Calculations on Fe₂BeSi (P4/mmm) with WC yield a N(E) within ~0.2 eV of E_F of 0.917 states/eV per atom, a mean Fermi speed of 3.214 10⁵ m/s, an electron spin polarization in an energy window around E_F of -44.80 % and a highest spin moment of any atom of 0.551 μ_B.

With HSE12s, we obtain for NiMo₇ (P2/m) a N(E) within ~0.2 eV of E_F of 0.602 states/eV per atom.

With HSE06+D3, we obtain for C₂₂H₁₄N₂ (P2₁/c) (at a pressure of 2 GPa) a theoretical min. direct gap of 2.777 eV and a hole effective mass m_h* harmonically averaged over directions of 1.870 m_0.

With SevenNet-0 (machine-learned potential), we obtain for ScFeNiGe2 (I-4m2) a compression modulus of 127 GPa.

With MACE-MPA-0 (machine-learned potential), we obtain for Fe₂Al₂BaO₇ (P6₃/m) (at a pressure of 4.5 GPa) an elastic modulus C44 of 60.29 GPa, an isotropic Poisson ratio (VRH) of 0.301, a polycrystalline longitudinal sound velocity of 6.774 km/s, a polycrystalline transverse sound velocity of 3.611 km/s and a θ_D from elastic constants of 514.4 K.

Calculations on SnInSb (Cm) with PET-MAD-S 1.6 (machine-learned potential) yield a mean atomic volume of 28.1 A^3/atom.

Calculations on B11 AuTi (-0.8% axial strain in the [001] direction) with vdW-DF yield a mean atomic volume of 17.8 A^3/atom. When unstrained AuTi (Pm-3m) is measured, the volume is 17.23 Å³/atom (diffraction).

Calculations on Sc₂Sr₃O₆ (I4/mmm) (shear strain of +4.5% between the [100] and [001] directions) with PET-OMAD-S (machine-learned potential) yield an energy difference ΔE with respect to the unstrained lattice of 4.079 meV/atom and a τ_shear of 2.078 GPa.

With r²SCAN+D3(BJ), we obtain for C₉H₆FNO₃S (P1̄) a formation energy of -0.29 eV per atom.

Calculations on K₂TeI₂Br₂ (P4₂/mnm) with WC yield a theoretical E_g of 1.51 eV.

Calculations on Tl2NaLaF6 (I4/m) with PET-MAD-S 1.6 (machine-learned potential) yield a frequency of the lowest Γ-point optical mode (negative values denote imaginary frequencies) of -49.66 cm-1.

Calculations on CrCu3 (Pmmn) (-1% biaxial strain in the (001) plane) with DFT (PBEsol) yield a unit-cell edge length a of 4.148 angstrom, a lattice parameter b of 5.183 angstrom, a unit cell dimension c of 4.462 angstrom, a mass per unit volume of 8.400 g/cm³, a mean nearest-neighbor separation of 2.530 angstrom and a minimum distance from Cu to its nearest neighbors of 2.525 angstrom.